- RuNbO₄ in Cmmm, no. 65: MACE-MPA-0 (machine-learned potential) lowest ω_opt(Γ) (< 0 if imaginary) -98.80 cm-1
- orthorhombic Cu₂ZnGeS₄: PET-OMat-S (machine-learned potential) heat of formation -0.46 eV per atom
- TiSn₂S₃Se₃, 2D sheet, uniaxial ε = -0.5% along the shortest lattice translation: r²SCAN (remark: doubtful) ionisation energy 6.34 eV
- ThPd₂Si₂ in I4/mmm, no. 139, biaxially strained by +2.4% in the (001) plane: r²SCAN volume per atom 18.2 Å³/atom
- ordered Ga₀.₅Al₀.₅Sb in R3m, no. 160: HSE06@PBE theoretical min. direct gap 0.646 eV
- Cs₂InBiBrCl₅ in I4mm, no. 107: PBE0@PBE theoretical electronic band gap 2.53 eV
- ScTe in P63/mmc, +3% uniaxial strain along [11-20]: r²SCAN volume per atom 25.8 Å³/atom; vs experimental value: unstrained ScTe (P63/mmc): volume = 24.71 Å³/atom (293 K, diffraction)
- ordered Sc₀.₇₅In₀.₂₅N in P4/mmm, no. 123: PET-OMat-S (machine-learned potential) C44 130.8 GPa, VRH Poisson's ratio 0.222, longitudinal sound velocity vl (polycrystalline) 8.103 km/s, S-wave velocity of the polycrystalline material 4.847 km/s, Debye temperature from elastic constants 698.8 K
- HfZrVSe₆, 2D sheet, +1% equibiaxial in-plane strain: LDA net spin moment 0.21 Bohr magnetons per atom
- CsRbGe2Cl6 in Pm, -0.8% uniaxial strain along [100]: PBEsol volume per atom 31.1 Å³/atom
- LaMnRuSi₂ in I4̄m2, no. 119: LDA net spin moment 0.47 Bohr magnetons per atom
- Al₃NPAs in P3m1, no. 156: MACE-MPA-0 (machine-learned potential) volume per atom 17.8 Å³/atom
- IrCu₃Al₈ in C222, no. 21, biaxially strained by -1.5% in the (010) plane: r²SCAN volume per atom 14.5 Å³/atom
- VSnS₄ in Cmmm, no. 65, 3 GPa: PBEsol cell parameter a 7.929 Å, unit-cell parameter b 7.968 Å, c 3.709 Å, density ρ 4.222 g/cm³, average distance from each atom to its closest neighbor 2.350 Å
- B2 TiZn in Pm-3m, -0.8% biaxial strain in the (001) plane: WC lowest ω_opt(Γ) (< 0 if imaginary) 234.6 cm-1
- PtNi₃Ge₄ in Pm, no. 6, +4.5% biaxial strain in (001), no Poisson relaxation: vdW-DF-cx (remark: doubtful: it includes the strain energy of another functional's geometry) energy relative to the unstrained structure 74.93 meV per atom